Simulation summary

## ZrCoGe (Pnma), -1% uniaxial strain along [010]
r2SCAN results
volume per atom: 15 Å³/atom

## K3TeF (Pm-3m)
PET-OMat-S (machine-learned potential) results
volume per atom: 30 Å³/atom

## Mo$_{5}$NbTi (Fmm2, orthorhombic)
MACE-MPA-0 (machine-learned potential) results
volume per atom: 16 Å³/atom

## Fe$_{3}$MnB$_{4}$ (Pmm2, orthorhombic)
PBEsol results
volume per atom: 8 Å³/atom

## GaIn$_{2}$La$_{3}$ (P-3m1, trigonal), -0.8% biaxial strain in the (11-20) plane
r2SCAN results
volume per atom: 29 Å³/atom

## AgRh$_{7}$ (Fm-3m, cubic)
HSE06 results
volume per atom: 14 Å³/atom

## PtPdMgGe$_{2}$ (I-4m2, tetragonal)
MACE-MPA-0 (machine-learned potential) results
volume per atom: 18 Å³/atom

## NiPd$_{3}$Fe$_{3}$Mn (Pmm2, orthorhombic)
SevenNet-l3i5 (machine-learned potential) results
volume per atom: 13 Å³/atom

## HfAgBaKS$_{4}$ (P-42c, tetragonal)
HSE06 results
volume per atom: 28 Å³/atom

## B19 IrMo (Pmma, orthorhombic)
r2SCAN+SOC results
volume per atom: 15 Å³/atom
lab value: volume = 14.64 Å³/atom (diffraction)

## Fe$_{2}$Ti$_{5}$Ta (P-4m2, tetragonal)
PET-OMat-S (machine-learned potential) results
volume per atom: 15 Å³/atom

## Zn$_{2}$Hg$_{2}$CdS$_{5}$ (R3m, rhombohedral), at 8 GPa
Stillinger-Weber (force field) results
volume per atom: 21 Å³/atom